| Compound | Space group | System | Functional | Mean atomic volume [Å3/atom] | experimental value |
|---|---|---|---|---|---|
| RuSi2 | Fm-3m, cubic | - | DFT-r2SCAN | 15.0 | - |
| hafnium titanate | Pc, monoclinic | - | MACE-MPA-0 (machine-learned potential) | 10.9 | - |
| Lu3InN4 | C2/c, monoclinic | - | PET-MAD-S 1.6 (machine-learned potential) | 13.0 | - |
| polar orthorhombic hafnia | Pca21, orthorhombic | (001) in-plane biaxial strain of -3.6% | DFT-PBEsol | 10.3 | unstrained HfO2 (P21/c): volume 11.53 Å³/atom (diffraction) |